First-principles data

## SrAl2HfO6 (R32)
r2SCAN results
calculated E_g: 4.32 eV

## NbS2 (P63/mmc), 8 GPa
PBEsol results
calculated E_g: 0.00 eV
observed: NbS2 (P63/mmc) at ambient pressure: band gap 0 eV (a metal, no gap)

## K3W4O12 (Im-3m), +1% uniaxial strain along [001]
PBEsol results
calculated E_g: 0.00 eV

## InAlSb2 (P-4m2)
PBEsol results
calculated E_g: 0.49 eV

## W2Re2Se7Te (Pm)
SCAN results
calculated E_g: 0.00 eV

## Al3PAsSb (P3m1), (0001) in-plane biaxial strain of -1.5%
GW (G₀W₀@PBE) results
calculated E_g: 0.86 eV

## ScGeBi3Se7 (P3m1)
LDA results
calculated E_g: 0.59 eV

## rhombohedral perovskite KNbO3, -2% strain applied along the [11-20] axis
HSE06@PBE results
calculated E_g: 3.71 eV

## Sn2Si3Ge5 (Imm2)
PBE0@PBE results
calculated E_g: 1.37 eV

## GaAlN2 (Pm)
LDA results
calculated E_g: 3.10 eV

## Sc2Ge2Te5 (P-3m1), (0001) in-plane biaxial strain of +4.5%
PBEsol0 results
calculated E_g: 1.51 eV

## TiVO4 (Cm), +3% strain applied along the [010] axis
PBE results
remark: doubtful: the gap is so narrow that the bands may be crossed or inverted
calculated E_g: 0.11 eV

## γ-MgH2
GW (G₀W₀@PBEsol) results
calculated E_g: 5.52 eV

## TiTe (F-43m)
PBE results
calculated E_g: 0.00 eV

## Mn2RuCoGe2 (P-6m2)
LDA results
calculated E_g: 0.00 eV

## hexagonal Ge2Sb2Te5
LDA results
remark: doubtful: the gap is so narrow that the bands may be crossed or inverted
calculated E_g: 0.04 eV
observed: optical gap 0.5 eV (hexagonal)